Benchmark for 2-MnP4

Volume. Calculations give 14.49 Å³/atom with SevenNet-l3i5 (machine-learned potential), 14.47 Å³/atom with OFR2, 14.92 Å³/atom with RPBE, 15.62 Å³/atom with BLYP, 14.65 Å³/atom with DFT-PBE, 13.91 Å³/atom with DFT (LDA), 15.13 Å³/atom with rVV10, 14.26 Å³/atom with DFT-HSE06, 14.41 Å³/atom with r2SCAN+rVV10, 14.86 Å³/atom with optB88-vdW, 14.5 Å³/atom with DFT-r2SCAN, 14.25 Å³/atom with PBE0, 14.17 Å³/atom with DFT-PBEsol and 14.49 Å³/atom with MS0. Experiment gives 14.61 Å³/atom (diffraction).

Density. Calculations give 4.1 g/cm³ with DFT-r2SCAN, 4.166 g/cm³ with DFT-HSE06, 4.191 g/cm³ with DFT-PBEsol, 4.12 g/cm³ with r2SCAN+rVV10 and 4.055 g/cm³ with DFT-PBE. Measurements give 4.065 g/cm³ (triclinic 2-layer (2L), 298 K, X-ray density).